Formula & Space group & System & Theory & Remark & Result & experiment \\
\hline
L12 TaRh3 & Pm-3m & +6.75% shear strain between [110] and [001] & DFT (PBEsol) & - & density of states within about 0.2 eV of the Fermi level 0.537 states/eV per atom; mean Fermi velocity 5.248 10⁵ m/s; energy relative to the unstrained cell 42.83 meV/atom; shear stress 14.25 GPa & - \\
Cu4CoNb & F-43m, No. 216 & - & r2SCAN meta-GGA & - & volume 12.3 Å³/atom & - \\
Zn2Cu3Mo & P4/mmm, No. 123 & - & DFT (PBEsol) & - & computed band gap 0.00 eV & - \\
enargite-type copper(I) tetrathiophosphate & - & - & DFT (PBEsol) & - & computed smallest direct gap 1.059 eV & - \\
ordered Mg0.25Hg0.5Zn0.25Se & R3m, No. 160 & constrained to the MgHg2ZnS4 lattice & DFT (PBEsol) & without LO-TO splitting & top optical phonon 354 cm-1 & - \\
In2YRbI6 & R3, No. 146 & - & SevenNet-0 (machine-learned potential) & - & shear modulus (Hill average) 1.80 GPa; Young's modulus (Hill average) 5.10 GPa; elastic constant C11 15.45 GPa; elastic constant C12 12.65 GPa; elastic constant C13 8.46 GPa; elastic constant C33 8.92 GPa & - \\
Sc2AsTe & R-3m, No. 166 & - & PET-MAD-S 1.6 (machine-learned potential) & - & lowest optical phonon at the zone centre (negative if imaginary) 112.6 cm⁻¹ & - \\
In3Na3SeS5 & P31m, No. 157 & - & PET-OMAD-S (machine-learned potential) & without LO-TO splitting & top optical phonon 273 cm-1 & - \\
ordered Ga0.5Al0.5N & R-3m, No. 166 & at p = 9 GPa & PET-OMAD-S (machine-learned potential) & without LO-TO splitting & top optical phonon 787 cm-1 & - \\
WMo3Se8 & P-6m2 & -1.5% uniaxial strain along [11-20] & PET-OMAD-S+D3(BJ) (machine-learned potential) & - & energy relative to the unstrained cell 2.426 meV/atom; uniaxial stress, positive in tension -2.800 GPa & - \\
Mn3MgSTe3 & Amm2, No. 38 & - & PBEsol0 & not the ground state & largest spin moment on one atom 4.561 μB & - \\
FeSn2 (iron distannide) & P4/mmm, No. 123 & - & PET-OMat-S (machine-learned potential) & - & volume 20.4 Å³/atom & FeSn2 (I4/mcm): volume = 18.92 Å³/atom (295 K, diffraction) \\